- Re1 S8 W3 [Pmm2]: r2SCAN+D3(BJ) average DOS within approximately ±0.4 eV of the Fermi level 0.211 states/eV per atom
- Mo3 S6 Se2 W1 [Pm]: r2SCAN+D3(BJ) average volume per atom 18.6 A^3/atom
- Ag1 Cl1 [P63mc]: DFT-LDA computed Eg 0.81 eV [lab value: Ag1 Cl1 (Fm-3m): band gap 3.0 eV]
- zincblende CdS [F-43m]: DFT-LDA average volume per atom 23.7 A^3/atom [lab value: volume 24.81 Å³/atom (diffraction)]
- Ag1 In2 [I4/mmm], external pressure of 1 GPa: GGA-PBE ΔV/V0 -2.006 %
- LuNi2 Laves phase [Fd-3m], uniaxial strain ε = +1.6% along [001]: optB88-vdW average DOS within approximately ±0.2 eV of the Fermi level 0.643 states/eV per atom
- Br1 I2 Na3 [P4/mmm]: DFT-LDA effective mass of electrons 0.25 m₀
- Al1 B7 N8 [Cmm2]: PBE+D3(BJ) a-axis length 5.187 Å, b-axis length 12.94 Å, c-axis length 4.479 Å, density 2.372 g/cc, ⟨dNN⟩ 1.471 Å, shortest center-to-vertex distance in the N coordination polyhedron 1.391 Å
- Hg3Zn [Fm-3m]: PET-OMat-S (machine-learned potential) total energy with respect to the Pm-3m structure 2.50 meV/atom
- Ga5 In1 N6 [Cm], biaxially strained by -1% in the (001) plane: PET-OMat-S (machine-learned potential) elastic strain energy 2.426 meV/atom, mean biaxial stress (tension positive) -3.136 GPa
- As6 B5 Ga1 [Pmm2], -3% strain along [001], no Poisson relaxation: r²SCAN ⟨dNN⟩ 2.084 Å, shortest center-to-vertex distance in the As coordination polyhedron 2.036 Å, largest As–ligand distance in the first coordination shell 2.300 Å
- NaPF6 [Fm-3m]: GGA-PBE B0 31 GPa